Calculated properties

cesium calcium bismuth bromide (CsCaBiBr6) (space group P-31c) by DFT (PBEsol) -> formation energy -1.58 eV/atom
intermetallic Co15AgSn4 (space group P4/mmm) by r2SCAN meta-GGA (remark: doubtful) -> formation energy 0.21 eV/atom
lead mercury sulfide (Pb2HgS3) (space group Immm) by SCAN (remark: doubtful: it includes the strain energy of another functional's geometry) -> formation energy -0.38 eV/atom
La3LuSSeTe2 (space group Pm) by r2SCAN meta-GGA (remark: doubtful: it includes the strain energy of another functional's geometry) -> formation energy -1.95 eV/atom
copper aluminum selenide (CuAl2Se4) (space group R-3m) by rev-vdW-DF2 -> formation energy -0.61 eV/atom
calcium aluminum gallium telluride (Ca2Al3GaTe8) (space group C2) by DFT (PBEsol) (remark: doubtful: it relaxed to a cell whose proportions differ from the given one's by over 8%) -> formation energy -0.67 eV/atom
Nb3W2Mo4 (space group P-3m1) by r²SCAN-L -> formation energy -0.10 eV/atom
CaP2Se3SrTe3 (space group P1) by r²SCAN+D3(BJ) -> formation energy -0.86 eV/atom
calcium nitride (Ca3N2) (space group C2/m) by DFT (PBEsol) -> formation energy -0.87 eV/atom; vs experimental value: Ca3N2 (Ia-3): formation enthalpy -439 kJ/mol (by oxide melt drop solution calorimetry)
intermetallic Ru5Rh3 (space group Im-3m) by DFT (PBEsol) -> formation energy 0.58 eV/atom
intermetallic Au4CuBi4 (space group I-42m) by MACE-MPA-0 (machine-learned potential) -> formation energy -0.01 eV/atom
hafnium tin oxide (Hf2SnO) (space group Cc) by HSE06 hybrid DFT -> formation energy -1.40 eV/atom